First-principles data

Compound, Space group, System, Method, Remark, Result, observed
tetragonal BaO₂, -, "(0 0 1)-oriented surface, 3.4-Å-thick slab", DFT-PBE, -, IP 4.19 eV, -
WMoSi4, Cmme, "neutral W-on-Mo antisite, 36-atom cell", DFT-PBEsol, -, electronic density of states near the Fermi level (within about 0.4 eV) 0.123 states/eV per atom, -
ordered In₀.₆Al₀.₄P, #160, "(11-20)-oriented surface, 4.1-Å-thick slab", AM05, -, IP 5.57 eV, -
IrCoAl2, P4/mmm, -, MACE-MPA-0 (machine-learned potential), -, formation enthalpy -0.77 eV per atom, -
tetragonal scheelite BiVO₄, #88, "(0 0 1)-oriented surface, 5.8-Å-thick slab", DFT-PBEsol, -, IP 7.27 eV, -
In₂GaSbAs₂, #156, "Ge substituting for As (Ge_As) (next to 3 Ga and 1 In), site fraction 1/8", DFT-PBEsol, -, substitution energy 0.50 eV, -
CoFe, Pm-3m, "(110) surface, 3.9 Å film", DFT (LDA), -, mean nearest-neighbour distance 2.304 Å; geometric slab thickness excluding atomic radii 1.968 Å; minimum interatomic distance 2.304 Å, -
Li₃SbTe₄, #215, "As substituting for Te (As_Te), site fraction 1/16", DFT (r2SCAN), -, total spin moment per cell 1 μ_B; largest single-site spin moment (m_max) 0.322 μ_B, -
Li2HOI, Pnma, "(001) surface, 6.5 Å film", HSE06@PBE, -, computed bandgap energy 4.91 eV, -
In3AlN4, P3m1, -, HSE06@PBE, -, computed widest gap in the density of states around EF 1.253 eV; computed HOMO-LUMO gap 1.253 eV, -
Hf₂TiCN₂, #164, "(10-10)-oriented surface, 8.3-Å-thick slab", DFT-PBE, -, work function 3.68 eV, -
YScTa2O8, P2, "Zr substituting for Sc, 1 in 4", r²SCAN+rVV10, -, computed widest gap in the density of states around EF 4.574 eV; computed HOMO-LUMO gap 0.000 eV, -
α-GeTe, #160, "(11-20)-oriented surface, 16.9-Å-thick slab", DFT-PBE, -, E_vac − E_CBM 4.10 eV, "GeTe (R3m): electron affinity = 4.2 eV (2e+20 carriers per cm³, from Al-Al2O3-GeTe junction, tunnelling)"
CoNiSi₄, #123, "(1 0 1)-oriented surface, 9.3-Å-thick slab", PET-OMat-S (machine-learned potential), -, surface energy per unit area 1.31 J m⁻², -
ordered HfMo₀.₅W₀.₅Fe₄, #156, -, DFT (r2SCAN), -, net magnetic moment μ 1.40 μB per atom, -
ordered LiZnP₀.₅As₀.₅, #160, "neutral antisite Li on the Zn sublattice (Li_Zn) (10-fold site), in-plane biaxial strain of +1.2%, (0001) orientation (pseudocubic {111}), 24-atom simulation cell", hybrid DFT (HSE06), doubtful, total spin moment per cell 0.249 μ_B; largest single-site spin moment (m_max) 0.042 μ_B, -
PtGe₂, #58, "(0 1 0)-oriented surface, 9.3-Å-thick slab", DFT (LDA), -, electronic density of states near the Fermi level (within about 0.2 eV) 0.602 states/eV per atom, -
ScZnAlO₄, #160, "Sn substituting for Al (Sn_Al), site fraction 1/4", DFT-PBE, doubtful, total spin moment per cell 0.122 μ_B; largest single-site spin moment (m_max) 0.035 μ_B, -
Pt₃CoSi₄, #11, -, DFT-PBE, -, mean atomic volume 14.4 Å^3/atom, -
InAlS₃, #155, -, DFT (LDA), -, CBM effective mass 0.13 m₀, -
ordered HfNiSi₀.₅Ge₀.₅, #115, -, DFT-PBE, -, ΔH_mix relative to HfNiSi (F-43m) and HfNiGe (F-43m) 0.217 meV per atom, -
VCr₃B₃C, #38, "(0 1 0)-oriented surface, 4.4-Å-thick slab", DFT-PBEsol, doubtful, mean nearest-neighbour distance 1.888 Å; geometric slab thickness excluding atomic radii 2.997 Å; minimum interatomic distance 1.614 Å, -
ScAlO3, R3c, -, r²SCAN+rVV10, -, orientationally averaged effective hole mass (harmonic average) 1.099 m₀; polycrystalline shear modulus in the Voigt-Reuss-Hill approximation 111.0 GPa; VRH Young's modulus 280.5 GPa; highest Γ-point phonon frequency of the simulation cell 727.0 cm^-1; ΔH_mix relative to Sc₂O₃ (R-3c) and Al₂O₃ (R-3c) 31.49 meV per atom; Voigt-Reuss-Hill Poisson ratio ν_VRH 0.264, "ScAlO3 (perovskite, Pnma): shear modulus = 140 GPa (isotropic aggregate value)"
Ba₃SrNb₂O₉, #164, -, DFT-PBE, -, mean atomic volume 16.1 Å^3/atom, Ba3SrNb2O9 (P63/mmc): volume = 16.33 Å³/atom (diffraction)